DFT results

formula	space group	functional	result	lab value
Nb3 Sc2 Si4	P21/c, #14	DFT (r2SCAN)	enthalpy of formation -0.87 eV/atom	-
Cs3 P4 Sn1 Ta1	Cmm2, #35	DFT (r2SCAN)	net magnetization 0.00 μ_B/atom	-
Ba2Ag(PO4)2	C2/m	hybrid DFT (HSE06)	average volume per atom 16.7 Å3/atom	-
Br1 Cl1 Co1	Pna21, #33	r2SCAN+U	net magnetization 0.00 μ_B/atom	-
Mn3 Sb4 Ti1	P63/mmc, #194	DFT (r2SCAN)	calculated bandgap 0.00 eV	-
Ni2 Sn1 Zr2	P4/mbm, #127	DFT (r2SCAN)	calculated bandgap 0.00 eV	-
B1 Ta1 W1	Cmcm, #63	DFT-PBE	net magnetization 0.00 μ_B/atom	-
Cl1 Fe2 H3 O3	R-3, #148	DFT (r2SCAN)	average volume per atom 11.2 Å3/atom	Cl1 Fe2 H3 O3 (Pnma): volume = 11.50 Å³/atom (293 K, diffraction)